We ran PET-OMAD-S+D3(BJ) (machine-learned potential) on Janus SnSSe and found that its average volume per atom is 22.3 Å³/atom.

When LuTaO4 (space group Cmmm) is calculated with PBEsol, the average volume per atom is 12.8 Å³/atom. Experiment gives LuTaO4 (P2/c) a volume of 11.92 Å³/atom (diffraction).

We ran PET-OMAD-S (machine-learned potential) on AlIn2AsSb2 (space group P3m1, #156) (under 2 GPa) and found that its average volume per atom is 29.4 Å³/atom.

We ran Stillinger-Weber (force field) on β-mercury sulfide and found that its average volume per atom is 25.1 Å³/atom. In experiments on it, the volume is 25.05 Å³/atom (diffraction).